Ru2Mg2P in P4/mbm / HSEsol / calculated energy gap 0.00 eV
Ag2ZnVTe4 in I-4 / PBEsol+DMFT / calculated energy gap 0.00 eV
AlB2-type HfB2 in P6/mmm, +3% uniaxial strain along [11-20] / TPSS / calculated energy gap 0.00 eV; vs observed: unstrained HfB2 (P6/mmm): band gap 0 eV (a metal, no gap)
PtSnO4 in Cmmm / r²SCAN+rVV10 (remark: doubtful: the gap is so narrow that the bands may be crossed or inverted) / calculated energy gap 0.08 eV
gamma′-PdFe3N / MS-PBEl / calculated energy gap 0.00 eV
Cd5MgS4Se2 in Pmm2 / HSE06 / calculated energy gap 2.17 eV
Nb5In3 in Cmmm / optB88-vdW / calculated energy gap 0.00 eV
Al3In2P2Sb3 in R3m / HSE06 / calculated energy gap 0.47 eV
Co2MnMg in P4/mmm, -1.5% equibiaxial strain in (001) / HSE06 (remark: doubtful: it relaxed to a cell whose proportions differ from the given one's by over 8%) / calculated energy gap 0.00 eV
RhTi3 in Pm-3n / HISS / calculated energy gap 0.00 eV
RbAgBr2 in R-3m / HSE06 / calculated energy gap 3.55 eV
PbK2Se2O8 in R-3m, -1.6% equibiaxial strain in (11-20) / HSE06 / calculated energy gap 5.25 eV
ZnCaN in P42/mmc / HSE06 / calculated energy gap 0.00 eV
chalcopyrite cadmium germanium diphosphide / PBE0 / calculated energy gap 2.34 eV; vs observed: band gap 1.8 eV (0 K)
Ga3Al2AsSb4 in Imm2, -1.5% uniaxial strain along [010] / evGW0@r²SCAN / calculated energy gap 1.21 eV
BN (boron nitride) in P-6m2, ε_[0001] = +0.5%, uniaxial / HSE06 / calculated energy gap 5.67 eV; vs observed: unstrained BN (P-6m2): optical gap 6.04 eV (deep-UV cryogenic micro-photoluminescence of the exciton)
Pt2CuB in P-3m1, on the lattice of Pt2AgB / vdW-DF-cx / calculated energy gap 0.00 eV
Au3RbTe2 in P-3m1 / M06-2X / calculated energy gap 4.53 eV
CuCsC2 in P42/mmc / HSE06 / calculated energy gap 2.86 eV
GaAl4N5 in I-4, at 2.5 GPa / RS-DDH / calculated energy gap 5.03 eV
NiIr3 in Pm-3m / HSE06 / calculated energy gap 0.00 eV
RhNaS2 in P-3m1 / WC / calculated energy gap 0.83 eV
Al2In3PSb4 in R3m, +3% equibiaxial strain in (0001) / optB88-vdW / calculated energy gap 0.00 eV
TaMnPt2 in Fmmm / HSE06 / calculated energy gap 0.00 eV
Al5Ti in C2/m / GGA-PBEsol / calculated energy gap 0.00 eV
In4B2N4AsP in Cm / HSEsol / calculated energy gap 0.35 eV
CdHg2ZnTe4 in P-4m2, +2% biaxial strain in the (110) plane / GW (G0W0@HSE06) / calculated energy gap 0.74 eV
Zn3Hg2S2Te3 in Imm2, ε_[100] = +2%, uniaxial / LDA / calculated energy gap 0.00 eV
PtAs2 (platinum diarsenide) in Pa-3 / AM05 / calculated energy gap 0.21 eV; vs observed: band gap 0.5 eV
V3In in P4/mmm / HISS / calculated energy gap 0.00 eV; vs observed: V3In (A15, Pm-3n): band gap 0 eV (a metal, no gap)
Pb3SrSe4 in Cmmm, in the unit cell of SrPb3S4 / optB88-vdW / calculated energy gap 0.55 eV
Al3P2As in Imm2, +0.8% biaxial strain in the (001) plane / LDA / calculated energy gap 1.29 eV